Formula & Space group & Case & experiment & Method & Remark & Result \\
\hline
cubic perovskite SrNbO$_{3}$ & Pm-3m, no. 221 & at p = 15 GPa & SrNbO3 (Pnma) at ambient pressure: volume = 13.07 Å³/atom (diffraction) & r2SCAN & - & atomic volume 12.3 Å³/atom \\
Fe$_{2}$TeS$_{6}$ & P4$_{2}$/mnm, no. 136 & at p = 10 GPa & - & r2SCAN & - & near-Fermi-level density of states (DOS, window half-width ≈ 0.4 eV) 0.452 states/eV per atom; spin polarization P close to the Fermi level -27.37 %; largest local spin magnetic moment μ$_{spin}$ 1.600 μB \\
VOF2 & Imm2 & spins 90° spiral & - & LDA & - & net magnetic moment μ 0.00 μB per atom \\
C3H9ClSi & P21/m & - & volume = 11.72 Å³/atom (157 K, diffraction) & HSE06+D3 & - & atomic volume 11.2 Å³/atom \\
C$_{22}$H$_{8}$NiO$_{6}$S$_{12}$ & P2$_{1}$/c, no. 14 & at p = 1.5 GPa & - & r2SCAN+D3(BJ) & - & maximum first-shell bond length around carbon 1.457 Å; ΔV/V$_{0}$ -7.657 % \\
CuF$_{3}$ & C2/m, no. 12 & +4.5% [010]/[001] shear strain & - & r2SCAN+D3(BJ) & - & E$_{onset}$ (α = 10 μm⁻¹) 2.156 eV; optical reflectance for 589 nm light 20.60 %; 589 nm refractive index 2.590; imaginary refractive index (589 nm) 0.400; 193 nm refractive index 0.580; imaginary refractive index (193 nm) 0.199 \\
Co$_{2}$Pt$_{2}$Cu$_{3}$ & C2/m, no. 12 & - & - & HSE06 & - & net magnetic moment μ 0.69 μB per atom \\
Al$_{4}$SiC$_{4}$ & P6$_{3}$mc, no. 186 & -1% isotropic strain within the (0001) plane & - & r2SCAN-L & - & harmonic average of the effective mass of holes over crystal directions 1.083 m0; strain energy per atom 3.628 meV atom⁻¹; average in-plane stress (tensile positive) -5.053 GPa \\
InSbSe$_{2}$ & C2/m, no. 12 & - & - & r2SCAN & - & harmonic average of the effective mass of holes over crystal directions 0.332 m0 \\
BeHgSi$_{2}$As$_{4}$ & I-4, no. 82 & - & - & mTASK & - & harmonic average of the effective mass of holes over crystal directions 0.217 m0 \\
FeCoSn & P6$_{3}$/mmc, no. 194 & - & - & PBEsol+SOC & - & near-Fermi-level density of states (DOS, window half-width ≈ 0.2 eV) 1.195 states/eV per atom; largest local spin magnetic moment μ$_{spin}$ 2.506 μB; maximum absolute local orbital moment 0.077 μB \\
Nb$_{3}$Ag & Pm-3n, no. 223 & - & - & HSE06 & without LO-TO splitting & highest Γ-point phonon frequency 194 1/cm \\